Compound; Symmetry; Case; experiment; Method; Remark; Result
ordered In0.2Ga0.4Al0.4P; Cm; -; -; r2SCAN meta-GGA; -; hole mass (harmonic mean over directions) 0.307 m_e
Hf2W; Cmmm; -; -; DFT (PBEsol); -; density of states within about 0.2 eV of the Fermi level 1.329 states/eV per atom
LaTiAl2O6; P4/mmm; -; -; SevenNet-l3i5 (machine-learned potential); without LO-TO splitting; highest zone-center phonon frequency 918 cm⁻¹
alpha-GeTe; R3m; -2% biaxial strain in the (0001) plane; unstrained GeTe (Fm-3m): volume = 27.16 Å³/atom (diffraction); PET-OMat-S (machine-learned potential); -; volume 28 Å³ per atom
Mo2PS2; R-3m; -; -; PBE+D3(BJ); -; density of states within about 0.2 eV of the Fermi level 0.651 states/eV per atom
Cd2HgS3; P3m1; -; -; PET-MAD-S 1.6 (machine-learned potential); -; bulk modulus 58 GPa
rhombohedral BiFeO3; R3c; -1% uniaxial strain along [0001]; BiFeO3 (perovskite): saturation moment per atom = 0.01 μB (in a saturating field, 5 K, weak ferromagnetism of canted antiferromagnet, epitaxial film, SQUID magnetometry); PBE+U; -; net magnetic moment 0.0 μB per atom
NaLaHfTiO6; F-43m; -; -; DFT (PBEsol); -; volume 12 Å³ per atom
Fe3Cu5; P4mm; -; -; DFT (PBE); -; net magnetic moment 1.0 μB per atom
ScAl2BN4; Pm; -; -; PET-OMAD-S (machine-learned potential); -; formation energy -1.2 eV per atom
ZrTiCu2; Amm2; -0.8% biaxial strain in the (100) plane; -; optB86b-vdW; -; "density of states within about 0.2 eV of the Fermi level 1.206 states/eV per atom; mean Fermi velocity 1.832 10⁵ m/s"
InVTe4; P2/m; +2.25% biaxial strain in the (001) plane; -; r2SCAN meta-GGA; -; "density of states within about 0.2 eV of the Fermi level 0.672 states/eV per atom; spin polarisation near the Fermi level 18.50 %; largest spin moment on one atom 1.529 μB"
rutile TiO2; P42/mnm; -1% uniaxial strain along [100]; unstrained TiO2 (P42/mnm): volume = 10.41 Å³/atom (diffraction); GFN1-xTB (tight binding); -; volume 9 Å³ per atom
PbZrO2Se; P4mm; -1% biaxial strain in the (100) plane; -; DFT (PBE); -; calculated band gap 2.1 eV
Au4CuIn2Sn; Pmm2; -; -; PET-OMat-S (machine-learned potential); without LO-TO splitting; highest zone-center phonon frequency 151 cm⁻¹
TiSiC2; P3m1; P3m1 order with 38% unlike pairs; -; PET-OMat-S (machine-learned potential); -; formation energy -0.1 eV per atom
ordered Sn0.125Ge0.125Si0.75; R3m; +3.6% biaxial strain in the (0001) plane, other dimensions held; -; B3PW91; doubtful: the step to a band edge, which was taken from another method's bands, may not hold here; calculated band gap 1.0 eV
sphalerite-type CdTe; -; -1.2% biaxial strain in the (001) plane; unstrained CdTe (F-43m): highest zone-centre phonon = 141 cm⁻¹ (Raman scattering); DFT (PBE); without LO-TO splitting; highest zone-center phonon frequency 135 cm⁻¹
AlOCl; Pmmn; -; -; SCAN; doubtful; hole mass (harmonic mean over directions) 1.793 m_e
chalcopyrite CuAlSe2; I-42d; +3% biaxial strain in the (001) plane, other dimensions held; unstrained CuAlSe2 (chalcopyrite, I-42d): band gap = 2.67 eV; HSE06 hybrid DFT; -; calculated band gap 2.0 eV
LiGaMo2O8; P-1; -3.6% biaxial strain in the (010) plane; -; r2SCAN meta-GGA; without LO-TO splitting; highest zone-center phonon frequency 1004 cm⁻¹
cubic AgNbO3; -; -; AgNbO3 (phase not stated): band gap = 2.86 eV; HSE06 hybrid DFT; -; calculated band gap 2.6 eV
hexagonal WN; P-6m2; +1% biaxial strain in the (0001) plane; -; PET-MAD-S 1.6 (machine-learned potential); -; "energy relative to the unstrained cell 3.277 meV/atom; mean in-plane stress, positive in tension 5.003 GPa"
Hf2CN; P4/mmm; -; -; revTPSS; -; "density of states within about 0.2 eV of the Fermi level 0.215 states/eV per atom; mean Fermi velocity 9.129 10⁵ m/s"
CoCu; P3m1; -; -; optB88-vdW; -; calculated band gap 0.0 eV
Be3AlPBi2; P-6m2; -; -; DFT (PBE); -; "density 5.933 g/cm³; mean distance to the nearest neighbour 2.391 Å; lattice constant a 3.818 Å; lattice constant c 11.15 Å; mean distance from the Al site to its 12 nearest neighbours 3.443 Å"
K5LiSe3; P-62m; -; -; DFT (PBE); doubtful: the cell is unstable against strain in DFT; "elastic constant C11 25.73 GPa; elastic constant C12 21.71 GPa; elastic constant C13 0.84 GPa; elastic constant C33 24.08 GPa; elastic constant C44 -7.27 GPa"
Al3Nb3N8; P-6; -; -; DFT-LDA; -; formation energy -1.2 eV per atom
ordered MgS0.5Se0.5; P-4m2; -; -; HSEsol; -; calculated band gap 3.7 eV
HfNbAs4; Cm; -; -; PET-OMat-S (machine-learned potential); -; bulk modulus 95 GPa
Ta2CuAl; Pmmm; -; -; DFT (PBE); -; bulk modulus 166 GPa
RbGeBrI2; Cm; -; -; MACE-MPA-0 (machine-learned potential); -; "shear modulus (Hill average) 4.76 GPa; Young's modulus (Hill average) 12.50 GPa; Poisson's ratio (Hill average) 0.312; longitudinal speed of sound in a polycrystal 2.173 km/s; transverse speed of sound in a polycrystal 1.135 km/s; elastic Debye temperature 106.9 K"